Calculated properties

Formula & Space group & Case & Method & Remark & Result & lab value \\
\hline
ZrSe3 & P21/m & +1% biaxial strain in the (001) plane & HSE03 & - & calculated bandgap 1.0 eV & unstrained ZrSe3 (ZrSe3 type, P21/m): optical gap 1.25 eV \\
Mg2Pt4B & Cmmm & at 6 GPa & r2SCAN meta-GGA & - & longest B–X distance (X = first-shell neighbor) 2.080 Å; change in cell volume -3.160 % & - \\
K2ScTlCl6 & R3, No. 146 & ordering with R3 symmetry, 80% of pairs unlike & r2SCAN meta-GGA & doubtful & me* 4.68 m_0 & - \\
SrMnWO6 & P312, No. 149 & - & DSH & - & maximum spin magnetic moment on a single atom 3.283 μ_B & - \\
beta-As2Te3 & R-3m, No. 166 & biaxial ε∥ = +1.5%, (0001) plane & r²SCAN+D4 & - & mean atomic volume 29 Å^3/atom & unstrained As2Te3 (C2/m): volume 28.45 Å³/atom (diffraction) \\
HoSb2O4Cl & P4/mmm, No. 123 & - & r2SCAN meta-GGA & - & maximum spin magnetic moment on a single atom 3.933 μ_B & - \\
LaAuZn & Pnma, No. 62 & in the CaAuZn lattice & r2SCAN meta-GGA & - & average DOS within approximately ±0.4 eV of the Fermi level 0.614 states/eV per atom & - \\
ordered Ta1.5Nb0.5SnSe6 & P1, No. 1 & - & MACE-MPA-0 (machine-learned potential) & doubtful: it relaxed to a cell whose proportions differ from the given one's by over 8%; without LO-TO splitting & highest Γ-point phonon frequency 242 cm⁻¹ & - \\
V5Zn2Al & I4/mmm, No. 139 & - & r2SCAN meta-GGA & - & formation energy from the elements -0.1 eV per atom & - \\
C2H4N2S2 & P21/c, No. 14 & - & HISS+SOC & - & me* 1.20 m_0 & - \\
BaScCuSe3 & Cmcm, No. 63 & uniaxially strained by +3% along [100] & DFT (PBEsol) & - & me* 0.70 m_0 & - \\
C16H4I4N4 & P-1, No. 2 & at 1.5 GPa & rVV10 & - & mean atomic volume 14 Å^3/atom & - \\
CeAg3Bi2 & P-3m1, No. 164 & - & SevenNet-0 (machine-learned potential) & - & C11 76.78 GPa; C12 52.08 GPa; C13 37.66 GPa; C33 38.24 GPa; C44 -6.95 GPa & - \\
MoPt2Se6 & C2/m, No. 12 & - & r²SCAN+rVV10 & - & formation energy from the elements -0.4 eV per atom & - \\
HgCl2 & Pnma, No. 62 & biaxial ε∥ = +3%, (100) plane & rev-vdW-DF2 & - & mean atomic volume 29 Å^3/atom & unstrained HgCl2 (Pnma): volume 27.37 Å³/atom (diffraction) \\
Li2InBS4 & Ama2, No. 40 & - & r²SCAN0 & - & calculated bandgap 3.5 eV & - \\